Simulation summary

r2SCAN+rVV10 predicts that CrLi4O2F3 (P21/m) has a mean atomic volume of 8 Å³/atom. r2SCAN predicts that Al2Co2FeTi (Imm2) has a formation energy from the elements of -0.5 eV/atom. r2SCAN predicts that LaB2O4Cl (C2) has a mean atomic volume of 14 Å³/atom. Experiment gives LaB2O4Cl (P-1) a volume of 13.53 Å³/atom (diffraction). r2SCAN+U gives Fe3NaO5 (Pnnm) a maximum magnetic moment on an individual atom of 3.95 μB, a μ_0M_s of 0.00 T and a magnetic energy difference ΔE = E_other − E_FM (lowest-energy other order) of -188 meV per magnetic atom. r2SCAN+rVV10 gives SnGa2BaSe6 (C2/c) a formation energy from the elements of -0.9 eV/atom. r2SCAN gives MoCrF6 (P21/c) a weak magnetic polarization (μ0M) of 48.8 mT. r2SCAN+rVV10 predicts that TlRbBr3 (P4/mmm) has a mean atomic volume of 34 Å³/atom. r2SCAN gives YbBi2Te4 (I41/amd) a net magnetization of 0.0 μB/atom. r2SCAN gives PtMg6O8 (Fm-3m) a net magnetization of 0.0 μB/atom. r2SCAN predicts that Be2Sc (P6/mmm) has a formation energy from the elements of -0.1 eV/atom. r2SCAN predicts that CdMgSi2P4 (Pc) has a net magnetization of 0.0 μB/atom. PBE gives AlBe3Ti3 (Cmcm) a formation energy from the elements of -0.1 eV/atom. PBE predicts that VCrO4 (Cc) has a net magnetization of 0.0 μB/atom. HSEsol gives RbMg2AlSe4 (Ama2) a formation energy from the elements of -1.3 eV/atom. r2SCAN predicts that Pt2CuGa4 (P4/mmm) has a B_0 of 136 GPa. PBEsol+DMFT at 600 K with a fixed double counting, paramagnetic gives BaNi2Pb (P4mm) (double counting: fixed, kelvin: 600) a band gap of the paramagnetic state from DMFT of 0.0 eV, a DMFT mass enhancement of 1.8, a Sommerfeld coefficient γ per formula unit from DMFT of 26.8 mJ/(mol K²), a largest long-lived local moment of the paramagnet along a single axis from dynamical mean-field theory of 0.3 μB and a largest instantaneous local magnetic moment along one axis from DMFT of 1.03 μB.